Au2Ga5, (001) film, about 10 Å thick (on the ordered crystal's own axes), with Hg for the outermost Au by DFT-LDA => calculated band gap 0.0 eV
ilmenite-type ZnTiO3 (#148), Na substituting for Zn (Na_{Zn}), 1 in 8 by HSE06 hybrid DFT (remark: doubtful: a missing or small moment may come from starting with too little spin, or none) => calculated gap between filled and empty levels 0.000 eV
HfPd5Si (Cmmm) by DFT (PBEsol) => density of states within about 0.4 eV of the Fermi level 0.253 states/eV per atom
Y3Mn2Ni7 (#12), Co substituting for Mn (Co_{Mn}), 1 in 6 by DFT (PBEsol) => substitution energy -0.3 eV
IrAsTe (#198) by r2SCAN meta-GGA => onset of strong absorption (10 per μm) 1.950 eV, reflectance at 589 nm 48.54 %, refractive index at 589 nm 5.471, extinction coefficient at 589 nm 0.808, refractive index at 193 nm 1.646, extinction coefficient at 193 nm 2.657
Ag3Al(11-20) surface (#187), 8.7 Å film by HISS => work function 4.2 eV
M'-YTaO4 by HSE06 hybrid DFT => calculated widest gap near the Fermi level 5.763 eV, calculated gap between filled and empty levels 5.763 eV [measured: optical gap 5.1 eV (at an unstated temperature, from absorption and luminescence, on a powder)]
TiO2-II (Pbcn), Ca substituting for Ti, 1 in 8 by DFT (PBEsol) => substitution energy 5.5 eV
Cd2HgZn2Se5(11-20) surface (#160), 6.3 Å film by r²SCAN+D4 (remark: doubtful: it includes the strain energy of another functional's geometry) => surface energy 0.4 J/m²
MnCrAl2B2 (C2/m) by TM => density of states within about 0.4 eV of the Fermi level 0.534 states/eV per atom
In6GaN7 (#119) by HSE06 hybrid DFT => energy of formation 0.0 eV per atom
MgZn2S3 (#157), Cl substituting for S (Cl_{S}) (next to 4 Zn), 1 in 18 by r2SCAN meta-GGA (remark: doubtful) => net spin moment of the cell 0.498 μB, largest spin moment on one atom 0.029 μB
Ga2AlP2Sb (#44) by DFT (PBEsol) (remark: doubtful) => hole mass (harmonic mean over directions) 0.183 m_e
GaSiO3 (#162) by TASK => hole mass (harmonic mean over directions) 0.634 m_e
AgInHfS4 (#74), neutral Hf-site vacancy (V_{Hf}), 56-atom cell, from the pure elements by MS-B86bl (remark: doubtful: it includes the strain energy of another functional's geometry) => defect formation energy 8.6 eV
Ba3Pd7In2 (#12) by DFT (PBEsol) (remark: doubtful: it relaxed to a cell whose proportions differ from the given one's by over 8%) => energy of formation -0.6 eV per atom